DFT results

[PET-OMAD-S (machine-learned potential)] Ge6SiC (#156), biaxial ε_∥ = +1.5%, (0001) plane (remark: without LO-TO splitting): highest phonon wavenumber at q = 0 (without LO–TO splitting) = 611 cm^-1
[r²SCAN] Sr4GeS5 (#139) (remark: without LO-TO splitting): highest phonon wavenumber at q = 0 (without LO–TO splitting) = 303 cm^-1
[rVV10] CuAu-ordered CuAlSe2 (P-4m2), -0.8% uniaxial strain along [110] (remark: without LO-TO splitting): highest phonon wavenumber at q = 0 (without LO–TO splitting) = 353 cm^-1
[WC] CsCl-type AuMg, biaxial ε_∥ = +0.75%, (001) plane (remark: without LO-TO splitting): highest phonon wavenumber at q = 0 (without LO–TO splitting) = 215 cm^-1
[PET-OMat-S+D3(BJ) (machine-learned potential)] alpha-carbon monoxide (#198), under 1.5 GPa (remark: without LO-TO splitting): highest phonon wavenumber at q = 0 (without LO–TO splitting) = 2143 cm^-1; vs experimental value: CO (P213) at ambient pressure: highest zone-centre phonon = 2139 cm⁻¹ (Raman scattering)
[HISS] φ-AgIn2, under 2 GPa (remark: without LO-TO splitting): highest phonon wavenumber at q = 0 (without LO–TO splitting) = 195 cm^-1
[SevenNet-0 (machine-learned potential)] Ga2ScAsS3 (#8) (remark: without LO-TO splitting): highest phonon wavenumber at q = 0 (without LO–TO splitting) = 371 cm^-1
[HSE06] BaAuCu (#187) (remark: without LO-TO splitting): highest phonon wavenumber at q = 0 (without LO–TO splitting) = 133 cm^-1
[r²SCAN] CsLiTeCl6 (P312), at 6 GPa (remark: without LO-TO splitting): highest phonon wavenumber at q = 0 (without LO–TO splitting) = 359 cm^-1
[HSE06] chalcopyrite AgGaS2 (I-42d) (remark: without LO-TO splitting): highest phonon wavenumber at q = 0 (without LO–TO splitting) = 361 cm^-1; vs experimental value: highest zone-centre phonon = 368.3 cm⁻¹ (E(TO) mode)
[GFN1-xTB (tight binding)] PbGe7 (R3) (remark: without LO-TO splitting): highest phonon wavenumber at q = 0 (without LO–TO splitting) = 220 cm^-1
[PBEsol] Mn3Ga2Al (#65) (remark: without LO-TO splitting): highest phonon wavenumber at q = 0 (without LO–TO splitting) = 337 cm^-1
[PBEsol] RuPdNi2Si8 (#123) (remark: without LO-TO splitting): highest phonon wavenumber at q = 0 (without LO–TO splitting) = 422 cm^-1
[r2SCAN+rVV10] WZr2S3Se3 (P3m1) (remark: without LO-TO splitting): highest phonon wavenumber at q = 0 (without LO–TO splitting) = 348 cm^-1
[PBEsol] ordered Cd0.75Zn0.25O (#215), biaxial ε_∥ = -1%, (110) plane (remark: without LO-TO splitting): highest phonon wavenumber at q = 0 (without LO–TO splitting) = 498 cm^-1
[PET-MAD-S 1.6 (machine-learned potential)] ordered InAs0.8Sb0.2 (#160), uniaxial [11-20] strain of -1.5% (remark: without LO-TO splitting): highest phonon wavenumber at q = 0 (without LO–TO splitting) = 225 cm^-1
[HSE06] zirconium orthogermanate (#88), (100) in-plane biaxial strain of +1.6%, no out-of-plane cell relaxation (remark: without LO-TO splitting): highest phonon wavenumber at q = 0 (without LO–TO splitting) = 781 cm^-1; vs experimental value: unstrained ZrGeO4 (I41/a): highest zone-centre phonon = 802 cm⁻¹ (powder, Raman spectroscopy)
[rVV10] Sn2Ge3SeTe4 (#160), biaxial ε_∥ = -2.4%, (11-20) plane (remark: without LO-TO splitting): highest phonon wavenumber at q = 0 (without LO–TO splitting) = 164 cm^-1
[PBEsol] Ga2Al2P3Sb (#156) (remark: without LO-TO splitting): highest phonon wavenumber at q = 0 (without LO–TO splitting) = 426 cm^-1
[HSE06] ordered Ba0.75Sr0.25C2 (#5), [100], [010] shear strain component = +3.6% (remark: without LO-TO splitting): highest phonon wavenumber at q = 0 (without LO–TO splitting) = 1943 cm^-1
[r²SCAN] R-diniobium pentoxide, uniaxial [010] strain of +1% (remark: without LO-TO splitting): highest phonon wavenumber at q = 0 (without LO–TO splitting) = 823 cm^-1; vs experimental value: unstrained Nb2O5 (N, C2/m): highest zone-centre phonon = 995 cm⁻¹ (298 K)
[MACE-MPA-0 (machine-learned potential)] RuWO4 (#109) (remark: without LO-TO splitting): highest phonon wavenumber at q = 0 (without LO–TO splitting) = 656 cm^-1
[HSE06] LuScNb2O8 (#8), using the LuAlNb2O8 cell parameters (remark: without LO-TO splitting): highest phonon wavenumber at q = 0 (without LO–TO splitting) = 953 cm^-1
[r²SCAN] MgCdO2 (R3m) (remark: without LO-TO splitting): highest phonon wavenumber at q = 0 (without LO–TO splitting) = 577 cm^-1